DFT results

- LaReIn5 [P4/mmm]: DFT (LDA) cell volume per atom 23 A^3/atom
- MnPt3Ni4 [P4/mmm], +1% biaxial strain in the (001) plane: PET-OMat-S (machine-learned potential) (remark: not the ground state) cell volume per atom 13 A^3/atom
- CoRu₇ [Fm-3m], +1.6% (001) biaxial strain: PET-OMat-S (machine-learned potential) cell volume per atom 14 A^3/atom
- CaIrGaSn [Cmc21], at 2 GPa: PET-OMat-S (machine-learned potential) cell volume per atom 21 A^3/atom
- Bi₂MoO₆ [Aea2]: DFT-r2SCAN cell volume per atom 14 A^3/atom; vs experiment: Bi2MoO6 (Pca21): volume 13.62 Å³/atom (diffraction)
- Co₂MnPb [Fm-3m], uniaxial [001] strain of +1.5%: DFT-r2SCAN cell volume per atom 14 A^3/atom
- Bi₂F₈Fe [C2/m], +1.5% (001) biaxial strain: PET-OMat-S (machine-learned potential) cell volume per atom 15 A^3/atom
- hexagonal-diamond germanium, +1.5% (11-20) biaxial strain: DFT (LDA) cell volume per atom 23 A^3/atom; vs experiment: unstrained Ge (Fd-3m): volume 22.63 Å³/atom (diffraction)
- Ga5P2As2Sb [C2]: PBEsol+D3(BJ) cell volume per atom 22 A^3/atom
- ordered RuGe₀.₅Si₀.₅ [P2₁]: r2SCAN+rVV10 cell volume per atom 14 A^3/atom
- HfZr2TiN4 [Pmmm]: DFT-PBEsol cell volume per atom 11 A^3/atom
- Fe₂La₃N₆ [I4/mmm]: DFT-PBEsol cell volume per atom 13 A^3/atom
- N₅TiV₂Zr₂ [R3m], uniaxial [0001] strain of +0.75%: DFT-PBEsol cell volume per atom 10 A^3/atom
- tetragonal CHN [I4mm]: SevenNet-0+D3(BJ) (machine-learned potential) cell volume per atom 14 A^3/atom
- Pd₃Pt₂Si₄ [P3m1]: DFT-r2SCAN cell volume per atom 16 A^3/atom
- LiNbO₃ (LN) [P4mm]: MS0 cell volume per atom 13 A^3/atom; vs experiment: LiNbO3 (R3c): volume 10.62 Å³/atom (300 K, diffraction)
- Ta₅W₂ [C2/m], -1.5% (001) biaxial strain: DFT-HSE06 cell volume per atom 17 A^3/atom
- AsNb₉O₂₅ [P4/n], uniaxial [110] strain of +1.5%: DFT-HSE06 cell volume per atom 14 A^3/atom
- AlAuCuInTe₄ [I-4], +1.6% (110) biaxial strain: DFT-HSE06 cell volume per atom 31 A^3/atom
- B2 CoTi: DFT-HSE06 (remark: doubtful) cell volume per atom 14 A^3/atom
- Ge₅S₂SeTe₂ [I4mm]: LAK cell volume per atom 26 A^3/atom
- Cu₂HgS₃SeSi [Cm]: DFT (LDA) cell volume per atom 19 A^3/atom
- guanajuatite (bismuth(III) selenide): GFN1-xTB (tight binding) (remark: doubtful: it relaxed to a cell whose proportions differ from the given one's by over 8%) cell volume per atom 25 A^3/atom; vs experiment: volume 28.11 Å³/atom (diffraction)
- Cu₂MgPd₃ [P-3m1], +1.5% (10-10) biaxial strain: DFT-PBEsol cell volume per atom 14 A^3/atom
- MnSn₂Te₄ [C2/m], ↑↑ spin arrangement: DFT-PBEsol cell volume per atom 29 A^3/atom
- Ti₂W₅ [Fmmm], -0.75% (001) biaxial strain: PET-OMat-S (machine-learned potential) cell volume per atom 16 A^3/atom
- PdS₆Ta₂ [C2/m]: HSE06+D3(BJ) cell volume per atom 18 A^3/atom; vs experiment: volume 19.25 Å³/atom (diffraction)
- K2TaBr6 [Fm-3m], +1.5% biaxial strain in the (001) plane: DFT-PBEsol cell volume per atom 31 A^3/atom
- Ge₂Se₈SiSn [P-4]: MACE-MPA-0 (machine-learned potential) cell volume per atom 30 A^3/atom
- CsRb3P2F10 [Pmm2]: DFT (LDA) cell volume per atom 18 A^3/atom
- AlBNa₂O₄ [I-4]: DFT (LDA) cell volume per atom 10 A^3/atom
- YGe2 [I41/amd], +2% biaxial strain in the (001) plane: DFT-PBEsol cell volume per atom 22 A^3/atom